First-principles data

ZrVNi4Ga2 (space group P4/mmm, tetragonal) was studied in WC, where its electronic DOS in a window of about ±0.4 eV centered on the Fermi energy equals 0.761 states/eV per atom. A neutral O vacancy defect (v_O) in Sr2MoAlO6 (space group Fm-3m, cubic) (periodic cell with 40 atoms) was studied in HSE06, where its electronic DOS in a window of about ±0.4 eV centered on the Fermi energy equals 0.024 states/eV per atom, its DOS spin polarization near E_F equals 98.16 %, its total spin moment per cell equals 6 μ_B and its maximum site-projected spin moment equals 1.311 μ_B. Within PBEsol, Nb2Ga (space group I4/mmm) is found to have an electronic DOS in a window of about ±0.4 eV centered on the Fermi energy of 0.857 states/eV per atom. Within HSE06, In at the Si position (In_Si) (10-fold site) in Ta5Si3 (space group Fmmm, orthorhombic) (1 in every 12 substituted) is found to have an electronic DOS in a window of about ±0.4 eV centered on the Fermi energy of 0.273 states/eV per atom. Within PBEsol, a neutral native W interstitial (W_i) in YW4O12 (space group I4/mmm, tetragonal) (periodic cell with 34 atoms) is found to have an electronic DOS in a window of about ±0.4 eV centered on the Fermi energy of 0.366 states/eV per atom. Within BEEF-vdW, Cd2ZrScBi2 (space group P-4m2, tetragonal) is found to have an electronic DOS in a window of about ±0.4 eV centered on the Fermi energy of 0.652 states/eV per atom and an energy relative to the composition-weighted average of CdScBi and CdZrBi in their P4/nmm forms of 30.14 meV/atom. Within r2SCAN, Re substituting for Mn in Mn3Co8Si5 (space group Pm-3m) (1 in 6) is found to have an electronic DOS in a window of about ±0.4 eV centered on the Fermi energy of 0.229 states/eV per atom, a DOS spin polarization near E_F of 94.54 %, a total spin moment per cell of 34 μ_B and a maximum site-projected spin moment of 3.385 μ_B. Within HSE06, Sb at the Ir position (Sb_Ir) in Ca2IrCuN (space group P4/mmm, tetragonal) (1 in every 6 substituted) is found to have an electronic DOS in a window of about ±0.4 eV centered on the Fermi energy of 0.255 states/eV per atom. Within r2SCAN, Nb at the Hf position (Nb_Hf) (13-fold site) in Hf6CoZn2 (space group P-62m, hexagonal) (8.33% Nb-doped) is found to have an electronic DOS in a window of about ±0.4 eV centered on the Fermi energy of 1.046 states/eV per atom. Within r2SCAN, La at the Ba position (La_Ba) (next to 2 Ga and 6 Pt) in Ba3Pt3Ga (space group P-1, triclinic) (1 in every 12 substituted) is found to have an electronic DOS in a window of about ±0.4 eV centered on the Fermi energy of 0.447 states/eV per atom. MgV2O4 (space group I41/amd, tetragonal) was studied in r2SCAN, where its electronic DOS in a window of about ±0.4 eV centered on the Fermi energy equals 0.448 states/eV per atom and its maximum site-projected spin moment equals 1.562 μ_B. In the lab, it shows an ordered moment of 0.7 μB (for V, neutron diffraction). Within mBEEF, a neutral Hf vacancy defect (v_Hf) (next to 3 S) in Hf3S3Se2Te (space group P3m1, trigonal) (periodic cell with 36 atoms) is found to have an electronic DOS in a window of about ±0.4 eV centered on the Fermi energy of 0.109 states/eV per atom. A neutral Ti vacancy defect (v_Ti) (site 2 of 2) in ZrTi4Se10 (space group P-3m1, trigonal) (periodic cell with 45 atoms) was studied in HSE06+D3(BJ), where its electronic DOS in a window of about ±0.4 eV centered on the Fermi energy equals 0.203 states/eV per atom. Mo2IrRh (space group Pmm2, orthorhombic) was studied in r2SCAN, where its electronic DOS in a window of about ±0.4 eV centered on the Fermi energy equals 0.737 states/eV per atom. Ta5Tl3 (space group Cmmm, orthorhombic) was studied in r2SCAN, where its electronic DOS in a window of about ±0.4 eV centered on the Fermi energy equals 0.506 states/eV per atom. HfAgZn (space group P4/nmm) was studied in optPBE-vdW, where its electronic DOS in a window of about ±0.4 eV centered on the Fermi energy equals 0.553 states/eV per atom. Within r2SCAN, Ge substituting for Ti in 1T-TiSe2 (space group P-3m1) (1 in 9) is found to have an electronic DOS in a window of about ±0.4 eV centered on the Fermi energy of 0.264 states/eV per atom. Within PBEsol, Pd3Ag (space group Cmmm, orthorhombic) is found to have an electronic DOS in a window of about ±0.4 eV centered on the Fermi energy of 1.110 states/eV per atom. Within r²SCAN+rVV10, a neutral native Sn interstitial (Sn_i) in Ba2Mg4Sn3Ge (space group P-4m2, tetragonal) (periodic cell with 30 atoms) is found to have an electronic DOS in a window of about ±0.4 eV centered on the Fermi energy of 0.224 states/eV per atom. Sr2NiTaO6 (space group I4/m, tetragonal) was studied in r2SCAN, where its electronic DOS in a window of about ±0.4 eV centered on the Fermi energy equals 0.154 states/eV per atom, its DOS spin polarization near E_F equals 95.12 % and its maximum site-projected spin moment equals 1.036 μ_B. Within PBEsol, a neutral Si vacancy defect (v_Si) in Sr2RuCoSi2 (space group P-4m2, tetragonal) (periodic cell with 24 atoms) is found to have an electronic DOS in a window of about ±0.4 eV centered on the Fermi energy of 0.711 states/eV per atom. A neutral Pd vacancy (next to 1 Au, 8 Pd and 3 Sn) in Pd8AuSn2 (space group Immm) (33-atom cell) was studied in r2SCAN, where its electronic DOS in a window of about ±0.4 eV centered on the Fermi energy equals 0.399 states/eV per atom. Within r2SCAN, a neutral Al vacancy defect (v_Al) in YZn2Al2 (space group I4/mmm, tetragonal) (periodic cell with 25 atoms) is found to have an electronic DOS in a window of about ±0.4 eV centered on the Fermi energy of 0.338 states/eV per atom. Zr at the Mo position (Zr_Mo) in alpha-MoB2 (5.56% Zr-doped) was studied in LDA, where its electronic DOS in a window of about ±0.4 eV centered on the Fermi energy equals 0.476 states/eV per atom.